Computed values

Q: What does HISS give for the (101) surface of Cu2ZrF8 [I422] (9.4 Å film)?
A: The calculated band-gap energy is 6.18 eV.

Task: estimate the HSE06 result for the (100) WPtAu surface [#129] (6.9 Å thick film).
Answer: calculated band-gap energy 0.00 eV

Q: What does GAM give for Ru2PdNiSiGe3 [#8]?
A: The calculated band-gap energy is 0.00 eV.

Q: What does LDA give for the (110) surface of CaYS2 [P4/mmm] (11.0 Å film)?
A: The calculated band-gap energy is 0.00 eV.

Q: What does MS-PBEl give for the (010) MoSi3C4 surface [#8] (7.7 Å thick film)?
A: The calculated band-gap energy is 0.00 eV.

Task: estimate the PBEsol result for SrCaZr2N4 [#74].
Answer: calculated band-gap energy 0.00 eV

Q: What does HISS give for the (001) cubic CaZrF6 surface (12.8 Å thick film)?
A: The calculated band-gap energy is 10.01 eV.

In the lab, bulk Cd2ZnSe3 (alloy, P63mc) shows a band gap of 1.99 eV (295 K, photoluminescence).
Q: What does HSE06 give for the (010) Cd2ZnSe3 surface [#44] (18.9 Å thick film)?
A: The calculated band-gap energy is 1.95 eV.

Q: What does HSE06 give for the (101) Hf3Si2 surface [#127] (4.8 Å thick film)?
A: The calculated band-gap energy is 0.00 eV.

Task: estimate the r2SCAN result for the (110) TiTe4 surface [#124] (9.1 Å thick film) (remark: doubtful: the gap is so narrow that the bands may be crossed or inverted).
Answer: calculated band-gap energy 0.09 eV

Q: What does HSE06 give for the (010) In4AlP2As3 surface [#8] (8.4 Å thick film)?
A: The calculated band-gap energy is 1.87 eV.

Q: What does PBEsol give for ZrIr4Sn6 [I-42m]?
A: The calculated band-gap energy is 0.00 eV.

Q: What does HSE06 give for the (11-20) surface of Zn4SSe2Te [R3m] (8.0 Å film)?
A: The calculated band-gap energy is 2.75 eV.

Task: estimate the Hartree-Fock result for MgCu2SiTe4 [#31].
Answer: calculated band-gap energy 7.20 eV

Task: estimate the HSE06 result for the (100) surface of MgRh2Zn2 [P4/mbm] (13.8 Å film).
Answer: calculated band-gap energy 0.00 eV

Q: What does r2SCAN give for Hf2ZrS4Se2 [#5]?
A: The calculated band-gap energy is 1.15 eV.

Experiment gives Bi2Se2Te (alloy, R-3m) a band gap of 0.25 eV (ARPES at 10-80 K).
Task: estimate the r2SCAN result for Bi2Se2Te [#8].
Answer: calculated band-gap energy 0.66 eV

Q: What does SOGGA give for Mn5Co2 [C2/c]?
A: The calculated band-gap energy is 0.00 eV.

Q: What does vdW-DF-cx give for a (101) slab of Ti3Mo2Zn (roughly 9 Å in thickness, corresponding to a {310} face of the cubic parent)?
A: The calculated band-gap energy is 0.00 eV.

Q: What does HSE06 give for the (110) PtCu2Al surface [#216] (4.2 Å thick film)?
A: The calculated band-gap energy is 0.00 eV.

Q: What does HISS give for a (110) slab of Ni4Zn (roughly 12 Å in thickness, corresponding to a {210} face of the cubic parent)?
A: The calculated band-gap energy is 0.00 eV.

Task: estimate the HSE06 result for the (100) V2HfMoO8 surface [#35] (9.8 Å thick film) (remark: doubtful).
Answer: calculated band-gap energy 0.51 eV

Q: What does HSE06 give for Sc2Zr2N3 [#12]?
A: The calculated band-gap energy is 0.00 eV.

Q: What does r2SCAN give for the (11-20) SrPdNiZn surface [#160] (4.3 Å thick film)?
A: The calculated band-gap energy is 0.00 eV.